* Ti4BiSb3 in #146: GGA-PBEsol volume 20 Å³ per atom
* FeCoSi in #62: GGA-PBEsol volume 10 Å³ per atom
* W3Ta3Al2 in #25: GGA-PBEsol volume 16 Å³ per atom
* Ti2TaGe2 in P4/mbm: BEEF-vdW volume 16 Å³ per atom
* RhPt3In in #63: r2SCAN meta-GGA volume 16 Å³ per atom
* Hf3ZrP3O in #74: r2SCAN meta-GGA volume 16 Å³ per atom
* TiCu2F8 in #164: SevenNet-0 (machine-learned potential) volume 12 Å³ per atom
* AuCu2In4 in #12: r²SCAN+SOC volume 20 Å³ per atom
* Cu3Ag3O2 in #1: HSE06 hybrid DFT volume 13 Å³ per atom
* VWAsP in #31: r²SCAN+D3(BJ)-ATM volume 15 Å³ per atom
* TiTaMo2 in #99: PET-OMat-S (machine-learned potential) volume 17 Å³ per atom
* ordered PbCdSn2Te0.5S3.5 in #8: GGA-PBEsol volume 25 Å³ per atom
* NiPdIr4Si4 in #12: HISS volume 14 Å³ per atom
* Zr4CoAg3 in #123: r2SCAN meta-GGA volume 19 Å³ per atom
* Ta5MoC5 in P1: r2SCAN meta-GGA volume 12 Å³ per atom
* Nb2O5 in #59: HSE06+D3 volume 14 Å³ per atom; vs experiment: Nb2O5 (C2/c): volume 11.91 Å³/atom (diffraction)
* Ir2Sn in Pnma: GGA-PBEsol volume 16 Å³ per atom
* ordered Cs0.75Rb0.25Se3 in #1: r2SCAN meta-GGA volume 36 Å³ per atom
* GaTaO4 in #12: MACE-MPA-0 (machine-learned potential) volume 13 Å³ per atom
* BeAg2SiSe4 in #82: GGA-PBEsol volume 22 Å³ per atom
* Zr2PtPd in #31: r2SCAN meta-GGA volume 19 Å³ per atom
* CaF2 in #136: GAM volume 16 Å³ per atom; vs experiment: CaF2 (Fm-3m): volume 13.50 Å³/atom (100 K, diffraction)
* Ga3Al2N2Sb2P in #8: GGA-PBEsol volume 18 Å³ per atom
* ordered Ba0.5Sr0.5In2P2 in #10: r2SCAN meta-GGA volume 27 Å³ per atom
* Ba2Ga3Al4Si in #115: GGA-PBEsol volume 22 Å³ per atom
* BaCa2Au2 in #36: PET-MAD-S 1.6 (machine-learned potential) volume 31 Å³ per atom
* Tl2CrFCl3 in #71: GGA-PBEsol volume 23 Å³ per atom
* SrBi2HfS6 in R3: r2SCAN meta-GGA volume 26 Å³ per atom
* CsRbGd2Se4 in P2/m: PET-OMat-S (machine-learned potential) volume 33 Å³ per atom
* WMoS2Te2 in Pm: rVV10 volume 23 Å³ per atom
* Ta10IrPd in #2: MS0 volume 17 Å³ per atom
* BiSe2 in C2/m: r²SCAN+D3(BJ) volume 28 Å³ per atom